DFT results

formula  space group  system  method  remark  result  measured
CsGaSe3  Cc  -  PBEsol  -  computed minimum vertical band gap 1.730 eV  CsGaSe3 (monoclinic, one-dimensional chains with diselenide units, P21/c): band gap 2.17 eV (powder, UV/vis diffuse reflectance)
Mg4Nb2O9 (magnesium niobium oxide)  No. 143  -  HSEsol  -  computed minimum vertical band gap 3.809 eV  -
Sr3As2  R-3c  -  HISS  -  computed minimum vertical band gap 1.746 eV  -
SrO2 (strontium oxide)  No. 139  -  r²SCAN  -  computed minimum vertical band gap 3.495 eV  -
ZnPb5S3Te3  No. 156  on the lattice of Pb5CdS3Te3  GW (G₀W₀@r2SCAN)  -  computed minimum vertical band gap 1.228 eV; median energy of optical excitations 2.975 eV  -
alpha-CO  -  -3.6% uniaxial strain along [001]  HSE06+D3  doubtful: the cells may differ in a second way, such as a distortion that only some of them made, so their differences needn't come from the stated change  computed minimum vertical band gap 7.945 eV  -
BaCO3  No. 59  -  HSE06  -  computed minimum vertical band gap 6.543 eV  -
PbGe2Cl6  No. 12  -1% uniaxial strain along [100]  PBE0  -  computed minimum vertical band gap 4.390 eV  -
Sb2Te3  No. 109  -  r²SCAN  doubtful: it relaxed to a cell whose proportions differ from the given one's by over 8%  computed minimum vertical band gap 0.985 eV  -
Cu3Y3SeS5  No. 157  -  r²SCAN  -  computed minimum vertical band gap 2.167 eV  -
MgGeIn2Sb2O8  No. 8  on the lattice of MgGeAl2In2O8  HSE06  -  computed minimum vertical band gap 2.443 eV  -
TiK2Br4I2  No. 12  at 1.5 GPa  DD-r2SCANH  -  computed minimum vertical band gap 2.779 eV; median energy of optical excitations 7.131 eV  -
Na2Al2As3 (sodium aluminum arsenide)  No. 14  -2.4% biaxial strain in the (010) plane  HSE06  -  computed minimum vertical band gap 1.925 eV; energy difference ΔE with respect to the unstrained lattice 6.795 meV atom⁻¹; mean in-plane normal stress in the tension-positive convention -2.062 GPa  -
CO2  No. 64  -  PBE0  -  computed minimum vertical band gap 9.834 eV  -
AgCuBi2O2S2  P-4m2  -  N12-SX  -  computed minimum vertical band gap 1.689 eV; median energy of optical excitations 5.415 eV  -
Rb3K2LiSb2 (rubidium potassium lithium antimonide)  No. 166  -  TASK  -  computed minimum vertical band gap 2.801 eV  -
GaAlIr2Fe2Ti2  No. 115  -  HSEsol  -  computed minimum vertical band gap 1.440 eV  -
MgGeO3  P21/m  -3% uniaxial strain along [010]  SCAN0  -  computed minimum vertical band gap 6.565 eV  unstrained MgGeO3 (Pbca): optical gap 5.68 eV (polycrystal, 295 K, diffuse reflectance)
Bi2Sb4SeTe8  Cm  +3.6% biaxial strain in the (001) plane  rev-vdW-DF2  doubtful: the gap is so narrow that the bands may be crossed or inverted  computed minimum vertical band gap 0.084 eV  -
C6H14N4O6  P21/c  +4.5% biaxial strain in the (100) plane, other dimensions held  HSE06+D3  -  computed minimum vertical band gap 4.837 eV; energy difference ΔE with respect to the unstrained lattice 3.289 meV atom⁻¹; mean in-plane normal stress in the tension-positive convention 1.562 GPa  -
CaIn2CdCl6 (calcium indium cadmium chloride)  No. 146  -  r²SCAN  -  computed minimum vertical band gap 3.887 eV  -
YSiNO2  No. 74  -  PBEsol  -  computed minimum vertical band gap 2.394 eV  -
K2Li2HfSe4  C2/m  -  AM05  -  computed minimum vertical band gap 1.036 eV  -
As2O3  P21/m  -  r2SCAN+D4  -  computed minimum vertical band gap 4.101 eV  As2O3 (monoclinic, P21/c): band gap 4.0 eV